First-principles data

NaI [Fm-3m]; PBEsol; theoretical density 3.786 g cm⁻³; mean nearest-neighbour (NN) spacing 3.203 Å; unit-cell parameter a 6.407 Å; mean bond length between the Na site and its 6 nearest neighbours 3.203 Å; vs expt.: density 3.67 g/cm³ (undoped), a = 6.462 Å (NaCl structure)
wurtzite ZnSe; r²SCAN; theoretical density 5.269 g cm⁻³; mean nearest-neighbour (NN) spacing 2.452 Å; unit-cell parameter a 3.998 Å; lattice parameter c 6.571 Å; minimum pair distance r_min around Zn sites 2.452 Å; vs expt.: density 5.26 g/cm³ (wurtzite, 300 K), a = 3.98, c = 6.53 Å (wurtzite)
Ir2CS [P6_3/mmc, no. 194]; PBEsol; theoretical density 14.10 g cm⁻³; mean nearest-neighbour (NN) spacing 2.256 Å; unit-cell parameter a 3.352 Å; lattice parameter c 10.37 Å; mean bond length between the Ir site and its 3 nearest neighbours 2.167 Å
Cd2CaSb2 [P-3m1, no. 164]; PBEsol; theoretical density 6.035 g cm⁻³; mean nearest-neighbour (NN) spacing 2.933 Å; unit-cell parameter a 4.641 Å; lattice parameter c 7.499 Å; mean bond length between the Ca site and its 6 nearest neighbours 3.208 Å; vs expt.: a = 4.649, c = 7.597 Å (diffraction)
zinc-blende InP [F-43m]; PBEsol; theoretical density 4.760 g cm⁻³; mean nearest-neighbour (NN) spacing 2.547 Å; unit-cell parameter a 5.881 Å; mean bond length between the In site and its 4 nearest neighbours 2.547 Å; vs expt.: density 4.79 g/cm³ (300 K), a = 5.869 Å (cubic)
ordered Cd0.75Hg0.25S [P-43m, no. 215]; PBEsol; theoretical density 5.534 g cm⁻³; mean nearest-neighbour (NN) spacing 2.529 Å; unit-cell parameter a 5.847 Å; average distance d_avg from Hg to the 4 nearest atoms 2.549 Å; average distance d_avg from Cd to the 4 nearest atoms 2.526 Å
CoTi3 [P4/mmm]; PBEsol; theoretical density 5.836 g cm⁻³; mean nearest-neighbour (NN) spacing 2.607 Å; unit-cell parameter a 2.953 Å; lattice parameter c 6.610 Å; d_avg (Ti site to first-shell neighbours) 2.796 Å
Pt2Mo-type Ni2V; PBEsol; theoretical density 8.484 g cm⁻³; mean nearest-neighbour (NN) spacing 2.488 Å; unit-cell parameter a 2.492 Å; unit-cell edge length b 3.524 Å; lattice parameter c 7.504 Å; mean bond length between the Ni site and its 12 nearest neighbours 2.494 Å; vs expt.: a = 2.559, b = 3.549, c = 7.641 Å (diffraction, on the paper's own axes)
zinc blende Si0.5Ge0.5, (001) biaxial strain, ε = -0.5%; PBEsol; theoretical density 3.964 g cm⁻³; mean nearest-neighbour (NN) spacing 2.393 Å; shortest Ge–neighbor distance in the first coordination shell 2.393 Å; maximum first-shell Ge–neighbour separation r_max 2.393 Å; strain perpendicular to the (001) plane 0.379 %
NiSe2 [Pa-3]; PBEsol; theoretical density 7.253 g cm⁻³; mean nearest-neighbour (NN) spacing 2.416 Å; unit-cell parameter a 5.832 Å; mean bond length between the Se site and its 4 nearest neighbours 2.450 Å; vs expt.: density 6.792 g/cm³ (pyrite, powder, X-ray), a = 5.96 Å (pyrite)
Al2GaP3 [I-4m2, no. 119]; PBEsol; theoretical density 2.945 g cm⁻³; mean nearest-neighbour (NN) spacing 2.364 Å; unit-cell parameter a 3.865 Å; lattice parameter c 16.36 Å; mean bond length between the P site and its 4 nearest neighbours 2.365 Å
AgIr [P4/mmm]; PBEsol; theoretical density 16.27 g cm⁻³; mean nearest-neighbour (NN) spacing 2.672 Å; average distance d_avg from Ir to the 12 nearest atoms 2.796 Å; average distance d_avg from Ag to the 12 nearest atoms 2.796 Å
B2 ZnY [Pm-3m]; PBEsol; theoretical density 5.867 g cm⁻³; mean nearest-neighbour (NN) spacing 3.050 Å; unit-cell parameter a 3.521 Å; mean bond length between the Zn site and its 8 nearest neighbours 3.050 Å; vs expt.: a = 3.578 Å (diffraction)
Ga2AsN [P-4m2, no. 115]; PBEsol; theoretical density 5.777 g cm⁻³; mean nearest-neighbour (NN) spacing 2.135 Å; unit-cell parameter a 3.598 Å; lattice parameter c 5.072 Å; mean bond length between the N site and its 4 nearest neighbours 2.058 Å
Zr2MoC2N [P3m1, no. 156]; PBEsol; theoretical density 7.560 g cm⁻³; mean nearest-neighbour (NN) spacing 2.235 Å; unit-cell parameter a 3.214 Å; lattice parameter c 7.769 Å; mean bond length between the Mo site and its 6 nearest neighbours 2.210 Å
half-Heusler HfNiSn [F-43m], +1.2% biaxial strain in the (001) plane; PBEsol; theoretical density 10.58 g cm⁻³; mean nearest-neighbour (NN) spacing 2.628 Å; shortest Ni–neighbor distance in the first coordination shell 2.628 Å; maximum first-shell Ni–neighbour separation r_max 2.628 Å; strain perpendicular to the (001) plane -0.691 %; vs expt.: unstrained HfNiSn (AgAsMg type, F-43m): density 10.5 g/cm³ (powder, X-ray density)